Computed values

compound & symmetry & functional & remark & highest-frequency Γ mode without LO–TO splitting [1/cm] & experiment \\
\hline
Pd4Ni4Si3Ge & I4mm & DFT-PBEsol & without LO-TO splitting & 424 & - \\
BaAg2AlSe4 & I-42m & PET-OMAD-S (machine-learned potential) & without LO-TO splitting & 339 & - \\
Ru1 Sb4 & C2221, no. 20 & DFT-PBEsol & without LO-TO splitting & 231 & - \\
Al2 C6 Cl10 N2 Se4 & P-1, no. 2 & rVV10 & without LO-TO splitting & 1478 & - \\
Au1 Nb1 & Pnma, no. 62 & PET-OMat-S (machine-learned potential) & without LO-TO splitting & 196 & - \\
Ga3 Ti4 V1 & I4/mmm, no. 139 & DFT-PBEsol & without LO-TO splitting & 297 & - \\
Cd1 Hg1 Se1 Te1 & R3m, no. 160 & DFT (LDA) & without LO-TO splitting & 189 & - \\
CS2 & P42/mnm & r²SCAN+D3(BJ) & without LO-TO splitting & 1543 & CS2 (Cmce): highest zone-centre phonon 1530 cm⁻¹ (ATR infrared) \\
Al1 Hg2 La1 & Fm-3m, no. 225 & PET-MAD-S 1.6 (machine-learned potential) & without LO-TO splitting & 148 & - \\
Ba3MnO4 & R-3c & PET-OMat-S (machine-learned potential) & without LO-TO splitting & 502 & - \\
Ba3Co & Cmmm & MACE-MPA-0 (machine-learned potential) & without LO-TO splitting & 110 & - \\
F6 Sr1 W1 & C2/m, no. 12 & PET-MAD-S 1.6 (machine-learned potential) & doubtful: it relaxed to a cell whose proportions differ from the given one's by over 8%; without LO-TO splitting & 693 & - \\
ZnHgSSe & P2/m & PET-OMAD-S (machine-learned potential) & without LO-TO splitting & 267 & - \\
B2 Ga1 O6 Sc1 & R-3, no. 148 & DFT-PBEsol & without LO-TO splitting & 1220 & - \\
Co1 Ga1 Ni1 Pt1 & P4/nmm, no. 129 & DFT-HSE06 & doubtful: it relaxed to a cell whose proportions differ from the given one's by over 8%; without LO-TO splitting & 247 & - \\
Ge4 Nb1 Ru5 & P4/mmm, no. 123 & DFT-PBEsol & without LO-TO splitting & 274 & - \\
Al4 Co1 Gd2 Si2 & I4/mmm, no. 139 & MACE-MPA-0 (machine-learned potential) & without LO-TO splitting & 367 & - \\
Au4 In1 Sb3 & Cmmm, no. 65 & MACE-MPA-0 (machine-learned potential) & without LO-TO splitting & 114 & - \\
Cd2 Fe3 Tl1 & P4/mmm, no. 123 & SevenNet-l3i5 (machine-learned potential) & without LO-TO splitting & 220 & - \\
Al1 Na1 S2 & I-42d, no. 122 & PET-OMat-S (machine-learned potential) & without LO-TO splitting & 429 & - \\
Sr2PtAg & R3m & DFT-PBEsol & without LO-TO splitting & 174 & - \\
Al5 Cu3 Ni1 Pt1 & P4mm, no. 99 & MACE-MPA-0 (machine-learned potential) & without LO-TO splitting & 337 & - \\
Al5WCo4 & P4/mmm & DFT-PBEsol & without LO-TO splitting & 408 & - \\
Ir1 Sb1 Ta5 V1 & Pmm2, no. 25 & DFT-PBEsol & without LO-TO splitting & 264 & - \\
Cd2 Ge1 Se4 & I-4, no. 82 & MACE-MPA-0 (machine-learned potential) & without LO-TO splitting & 235 & - \\
Au1 Pd5 & P4/mmm, no. 123 & PET-OMat-S (machine-learned potential) & without LO-TO splitting & 200 & - \\
Au2 Ba1 Ge1 & P63/mmc, no. 194 & SevenNet-l3i5 (machine-learned potential) & without LO-TO splitting & 117 & - \\
Hg4 S1 Te3 & P-43m, no. 215 & Stillinger-Weber (force field) & without LO-TO splitting & 321 & - \\
As1 Hg1 P1 Sr2 & Cmc21, no. 36 & DFT-PBEsol & without LO-TO splitting & 250 & - \\
Se6 Sn1 Ta1 Ti1 & P3m1, no. 156 & rVV10 & without LO-TO splitting & 268 & - \\
Ba2 Cu1 Fe1 O3 S1 & P4/nmm, no. 129 & MACE-MPA-0 (machine-learned potential) & without LO-TO splitting & 570 & - \\
IrCu4Al5 & C2/m & DFT-PBEsol & without LO-TO splitting & 378 & - \\